cubic ZrO2 (Fm-3m): calculated and measured properties

Electronic dielectric constant: lab: 4.8 (cubic) | calculated: hybrid DFT (HSE06) 4.91; PBEsol+U 5.865; DFT (LDA) 5.802; DFT-PBEsol 5.848; r2SCAN shifted to the HSE06 gap 4.84; r2SCAN+D3(BJ)-ATM 5.315; DFT-PBE 5.806; r2SCAN+D3(BJ) 5.309; DFT (r2SCAN) 5.32
Volume: lab: 10.99 Å³/atom (diffraction) | calculated: r2SCAN+rVV10 10.92 Å³/atom; hybrid DFT (HSE06) 10.86 Å³/atom; DFT-PBE 11.16 Å³/atom; DFT-PBEsol 10.82 Å³/atom; r2SCAN-L 11.03 Å³/atom; optB86b-vdW 11 Å³/atom; PET-OMat-S (machine-learned potential) 11.17 Å³/atom; DFT (r2SCAN) 10.99 Å³/atom; revPBE+D3 10.96 Å³/atom; HISS 10.79 Å³/atom; SCAN 10.96 Å³/atom; HSEsol 10.65 Å³/atom; r2SCANh 10.91 Å³/atom; revTPSS 11.04 Å³/atom
Density: lab: 5.9 g/cm³ (cubic, stabilised with CaO); 5.89 g/cm³ (cubic, single crystal, synthetic gem cubic zirconia); 6.09 g/cm³ (cubic fluorite) | calculated: DFT-PBEsol 6.302 g/cm³; DFT (LDA) 6.417 g/cm³; DFT (r2SCAN) 6.209 g/cm³; hybrid DFT (HSE06) 6.28 g/cm³; DFT-PBE 6.11 g/cm³; r2SCAN+rVV10 6.25 g/cm³
Poisson's ratio: lab: 0.31 (cubic, 298 K); 0.32 (cubic) | calculated: DFT-PBEsol 0.31; DFT (r2SCAN) 0.304; DFT (LDA) 0.311; rigid-ion Morse (force field) 0.273; LAK 0.306; SevenNet-l3i5 (machine-learned potential) 0.323; rVV10+U 0.31; PET-OMAD-S (machine-learned potential) 0.3; optB88-vdW 0.303; PET-OMat-S (machine-learned potential) 0.307; MACE-MPA-0 (machine-learned potential) 0.342; DFT-PBE 0.305; PET-MAD-S 1.6 (machine-learned potential) 0.271; AM05 0.307
Young's modulus: lab: 200 GPa (cubic, ceramic, 293 K); 210 GPa (cubic) | calculated: rVV10+U 268.7 GPa; DFT (LDA) 306.6 GPa; r2SCAN+rVV10 306 GPa; PET-OMAD-S (machine-learned potential) 293.7 GPa; DFT-PBEsol 289.1 GPa; LAK 286.1 GPa; PET-MAD-S 1.6 (machine-learned potential) 337.4 GPa; vdW-DF-cx 293.3 GPa; SevenNet-l3i5 (machine-learned potential) 247.1 GPa; rigid-ion Morse (force field) 412.1 GPa; MACE-MPA-0 (machine-learned potential) 219.9 GPa; DFT-PBE 271.5 GPa; AM05 290.3 GPa; DFT (r2SCAN) 302 GPa
TO phonon: lab: 354 cm⁻¹ (fluorite) | calculated: BLYP 201 cm⁻¹; PBE0 254 cm⁻¹; r2SCAN+rVV10 252 cm⁻¹; optB88-vdW 238 cm⁻¹; DFT (LDA) 264 cm⁻¹; r2SCAN+D4 248 cm⁻¹; DFT (r2SCAN) 243 cm⁻¹; revPBE 203 cm⁻¹; DFT-PBE 218 cm⁻¹; optB86b-vdW 245 cm⁻¹; vdW-DF3-opt2 246 cm⁻¹; r2SCAN+D3 251 cm⁻¹; hybrid DFT (HSE06) 254 cm⁻¹; DFT-PBEsol 245 cm⁻¹
Band gap: lab: 5.8 eV (cubic fluorite, indirect) | calculated: GW (G0W0@PBEsol) 4.77 eV; PBE0 5.74 eV; GW (G0W0@LDA) 4.98 eV; DFT (LDA) 3.29 eV; hybrid DFT (HSE06) 5.00 eV; DFT-PBEsol 3.33 eV; mBJ 4.51 eV; rev-vdW-DF2 3.32 eV; GW (G0W0@r2SCAN) 5.25 eV; G0W0@r2SCAN 5.29 eV; GW (G0W0@PBE) 4.77 eV; DFT-PBE 3.34 eV; PBEsol+SOC 3.32 eV; DFT (r2SCAN) 3.89 eV
Lattice constant a: lab: 5.08 Å (fluorite); 5.1 Å (cubic, CaO-stabilized, rounded value); 5.07 Å (fluorite); 5.11 Å (cubic) | calculated: DFT (LDA) 5.034 Å; DFT-PBEsol 5.064 Å; hybrid DFT (HSE06) 5.07 Å; revPBE 5.14 Å; r2SCANh 5.077 Å; r2SCAN+D3 5.077 Å; vdW-DF-cx 5.076 Å; optB86b-vdW 5.092 Å; rVV10 5.145 Å; PBE0 5.071 Å; DFT-PBE 5.117 Å; PBE+D3 5.088 Å; RPBE 5.15 Å; DFT (r2SCAN) 5.089 Å
Static dielectric constant: lab: 29.3 (cubic); 27.2 (cubic) | calculated: DFT (r2SCAN) 39.78; r2SCAN+D3(BJ)-ATM 38.41; DFT-PBE 48.32; DFT-PBEsol 40.34; DFT (LDA) 36.11; r2SCAN+D3(BJ) 37.76
LO phonon: lab: 680 cm⁻¹ (fluorite) | calculated: DFT (r2SCAN) 665 cm⁻¹; hybrid DFT (HSE06) 683 cm⁻¹; PBE0 685 cm⁻¹; DFT-PBE 633 cm⁻¹; revPBE 624 cm⁻¹; RPBE 621 cm⁻¹; DFT-PBEsol 649 cm⁻¹; r2SCAN+D3 671 cm⁻¹; B3LYP 667 cm⁻¹; r2SCAN+rVV10 671 cm⁻¹; r2SCAN+D4 669 cm⁻¹; DFT (LDA) 664 cm⁻¹; BLYP 621 cm⁻¹; r2SCANh 681 cm⁻¹